First-principles data

compound; symmetry; system; experiment; theory; remark; result
Li2O6WZr; R3; Mo_W center, 1/4 substitution; -; GGA-PBE; doubtful: it includes the strain energy of another functional's geometry; substitution energy E_sub 0.8 eV
CdZnSe2; P3m1; -; CdZnSe2 (alloy, F-43m): band gap 2.1 eV (experimental value quoted from Adachi's 2009 compilation); GLLB-SC; -; theoretical minimum direct band gap 1.435 eV
NbO5Ta; P2_1/m; -; -; GGA-PBE; -; minimum distance between any two atoms 1.789 Å
AsGaInSb(11-20) surface; P3m1; film 6.4 angstroms in thickness; -; GGA-PBEsol; -; "mean nearest-neighbour distance 2.561 Å; slab thickness between the outermost nuclei 5.127 Å; minimum distance between any two atoms 2.445 Å"